Compound, Symmetry, System, Theory, Remark, Result, lab value
Y2CuO4, "I4/mmm, No. 139", -, MACE-MPA-0 (machine-learned potential), -, E_form -2.81 eV/atom, -
Ni6Al7In2, "R3, No. 146", -2.4% uniaxial strain parallel to [1-100], RPBE, -, average DOS within approximately ±0.4 eV of the Fermi level 0.296 states/eV per atom, -
Pb2ZrTiO6, "P4/mmm, No. 123", -, r2SCAN, -, m_h* (harmonic average over directions) 0.473 m0, -
Hg2SSe, "P3m1, No. 156", "(0001) biaxial strain, ε = -1.2%", PBE, -, lattice parameter along the a axis 4.276 Å; c 21.46 Å; crystallographic density D_x 7.511 g cm⁻³; mean nearest-neighbor separation 2.619 Å; d_min(Hg–first shell) 2.577 Å; largest Hg–ligand distance in the first coordination shell 2.706 Å, -
Nb2W2Mo, "I4/mmm, No. 139", "(001) biaxial strain, ε = +4.5%", LDA, -, lattice parameter along the a axis 3.312 Å; c 15.43 Å; crystallographic density D_x 12.74 g cm⁻³; mean nearest-neighbor separation 2.787 Å; d_min(Mo–first shell) 2.799 Å; largest Mo–ligand distance in the first coordination shell 2.799 Å, -
Mn3Co4AgO12, "Im-3, No. 204", -, r2SCAN, -, net magnetic moment μ 0.90 μ_B/atom, -
fcc Cu, -, -, r2SCAN, -, atomic volume 11.5 Å³ per atom, volume = 11.60 Å³/atom (diffraction)
Cs2RbI3, "I4/mmm, No. 139", +3% uniaxial strain parallel to [001], PBEsol, -, mean strain normal to the load axis -0.271 %, -
NbSi2C2Sn, P3m1, -, PET-OMat-S (machine-learned potential), -, elastic stiffness constant C11 165.7 GPa; elastic stiffness constant C12 125.4 GPa; elastic stiffness constant C13 80.82 GPa; elastic stiffness constant C33 331.6 GPa; elastic stiffness constant C44 -126.5 GPa, -
AgInSe2, R-3m, +2.4% uniaxial strain along [1-100], PBEsol+D3, -, average DOS within approximately ±0.2 eV of the Fermi level 0.354 states/eV per atom; average Fermi velocity 4.795 10⁵ m/s, -
tetragonal PbTiO3, -, +0.75% uniaxial strain parallel to [110], revPBE, -, energy relative to the unstrained structure 0.405 meV/atom; σ_uniaxial (tensile > 0) 1.225 GPa, -
Al5PAs4, "R3m, No. 160", -, PBE, -, electron band mass 0.32 m0, -
Rh6PbGe, "P-6m2, No. 187", -, SevenNet-0 (machine-learned potential), -, minimum optical phonon frequency ω_min at the Γ point (imaginary modes negative) -56.92 cm⁻¹, -
Li2CuAlAs2, "R3m, No. 160", at a pressure of 10 GPa, LDA, -, average DOS within approximately ±0.2 eV of the Fermi level 0.077 states/eV per atom, -
Ti2WAl5, "Pmm2, No. 25", -, PET-OMAD-S (machine-learned potential), -, compression modulus 123 GPa, -
spinel CdCr2Se4, "Fd-3m, No. 227", +2% uniaxial strain parallel to [111], CHGNet 0.3.0 (machine-learned potential), -, atomic volume 23.0 Å³ per atom, unstrained CdCr2Se4 (Fd-3m): volume = 22.12 Å³/atom (diffraction)
SiGe, Amm2, -, GFN1-xTB (tight binding), -, minimum optical phonon frequency ω_min at the Γ point (imaginary modes negative) 58.92 cm⁻¹, -
MgHg3Ge2Se8, C2, +1.6% biaxial strain in the (001) plane, PBEsol+D3(BJ), -, atomic volume 25.5 Å³ per atom, -
Fe3RhN, "Pm-3m, No. 221", -, WC, -, computed energy band gap 0.00 eV, -
TaZn2, "Cmmm, No. 65", -, PET-OMat-S (machine-learned potential), without LO-TO splitting, highest Γ-point phonon frequency 216 cm⁻¹, -
InGa4AlP6, "P3m1, No. 156", -, r2SCAN, doubtful, electron band mass 0.20 m0, -
TaVS5, "C2/m, No. 12", -, PBE, -, mean first-shell distance at the S site 2.276 Å, -
InGa2N3, "R3, No. 146", "(0001) biaxial strain, ε = +2.4%", PBE, -, atomic volume 13.6 Å³ per atom, -
Sr3PCl3, "Pm-3m, No. 221", at the lattice parameters of Ca3PCl3, PBEsol, -, computed energy band gap 0.87 eV, -